Simulation summary

At the HSE06@PBE level, CdZn5O6 (R3, #146) shows a theoretical band gap of 2.17 eV.

At the rev-vdW-DF2 level, ordered Sn0.5Si0.5C (P-6m2, #187) shows a theoretical band gap of 0.50 eV.

At the PBE level, In2V2O3S3 (C2, #5) (-0.8% (001) biaxial strain) shows a density of states within about 0.2 eV of the Fermi level of 0.408 states/eV per atom, a spin polarisation near the Fermi level of 85.57 %, a largest spin moment on one atom of 1.363 μB, an energy relative to the unstrained cell of 1.109 meV/atom and a mean in-plane stress, positive in tension of -1.252 GPa.

At the AM05 level, beta-GaAlO3 shows a hole mass (harmonic mean over directions) of 4.164 m_e.

According to LDA, NbP (P-6m2, #187) has a density of states within about 0.2 eV of the Fermi level of 0.264 states/eV per atom.

According to HSE06@PBE, TaNbO5 (P2_1/m, #11) has a theoretical smallest direct gap of 3.981 eV.

At the PBEsol level, ordered W0.5Mo0.5 (Amm2, #38) (-0.75% uniaxial strain parallel to [010]) shows a volume of 15.5 Å³/atom.

At the PBE level, CrSb2 (Fdd2, #43) (+3% (010) biaxial strain) shows a magnetic moment of 0.00 μB/atom. When unstrained CrSb2 (I4/mcm) is measured, the saturation moment per atom is 0.4 μB (saturation moment).

According to PBEsol, Ga2AlN2Sb (P3m1) has a lowest optical phonon at the zone centre (negative if imaginary) of 32.31 cm⁻¹.

According to GW (G0W0@PBE), ordered In0.75Ga0.25P (Pmm2, #25) has a theoretical smallest direct gap of 1.389 eV. Experiment gives In0.75Ga0.25P (P63mc) a band gap of 1.6 eV (nanostructure, 10 K, photoluminescence assigned to band-to-band emission).

According to PBEsol, Ca2SrP2O8 (R-3m, #166) (+2.4% uniaxial strain parallel to [0001]) has a theoretical band gap of 5.39 eV.

According to MACE-MPA-0+D3(BJ) (machine-learned potential), PtS2 (P-3m1, #164) (+3% [1-100] uniaxial strain, lateral dimensions fixed) (remark: doubtful: it relaxed to a cell whose proportions differ from the given one's by over 8%) has a lowest optical phonon at the zone centre (negative if imaginary) of 273.2 cm⁻¹.

At the r2SCAN level, W2MoSi6 (C222, #21) (-0.5% (001) biaxial strain) shows a volume of 13.2 Å³/atom.

According to PBE+D3(BJ), Hf3V2Se10 (P-3m1, #164) ((0001) plane strained biaxially by +3%, remaining dimensions unchanged) has a mean in-plane stress, positive in tension of 4.562 GPa.

At the PBEsol level, a sheet of HfO2 shows a mean distance to the nearest neighbour of 2.086 Å, a height between the outermost atoms of 1.919 Å, a lattice constant a of 3.208 Å and a mean distance from the O site to its 3 nearest neighbours of 2.086 Å.

According to r2SCAN, Hg2FI (I4mm, #107) has an electron effective mass of 0.70 m_e.

At the LDA level, BaPbSO6 (F-43m, #216) shows a volume of 14.9 Å³/atom.

At the PBE level, AgCuIn2S4 (I-4, #82) shows a formation energy of -0.46 eV/atom.

According to LDA, MgPb2S2Se (Immm) (-2.4% biaxial strain in the (001) plane) has a volume of 22.4 Å³/atom.

According to r2SCAN, spinel LiTi2O4 has a density of states within about 0.4 eV of the Fermi level of 0.338 states/eV per atom.

According to PBE+D3(BJ), L10 AuAg (P4/mmm) (-1.5% uniaxial strain along [100]) has a density of states within about 0.2 eV of the Fermi level of 0.253 states/eV per atom, a mean Fermi velocity of 12.95 10⁵ m/s, an energy relative to the unstrained cell of 1.394 meV/atom and a uniaxial stress, positive in tension of -2.304 GPa.

At the GLLB-SC level, MgO (Fm-3m) (+1.6% biaxial strain in the (001) plane) shows an electron effective mass of 0.41 m_e.

According to LDA, rock-salt PbSe (Fm-3m) has a shear modulus (Hill average) of 31.61 GPa, a Young's modulus (Hill average) of 80.17 GPa, an elastic constant C11 of 152.8 GPa, an elastic constant C12 of 10.05 GPa, an elastic constant C44 of 17.02 GPa and a Poisson's ratio (Hill average) of 0.268. As measured, it has a shear modulus of 25.4 GPa, a Young's modulus of 65.2 GPa (300 K, from measured sound speeds, ultrasonic pulse-echo), a C11 of 123.7 GPa (rock salt, 298 K), a C12 of 19.3 GPa (300 K), a C44 of 15.9 GPa (rock salt, 298 K) and a Poisson's ratio of 0.29 (300 K, from measured sound speeds, ultrasonic pulse-echo).

At the PBEsol level, ZrO2 (Pca2_1, #29) (+3% (100) biaxial strain) (remark: doubtful) shows an electron effective mass of 1.57 m_e.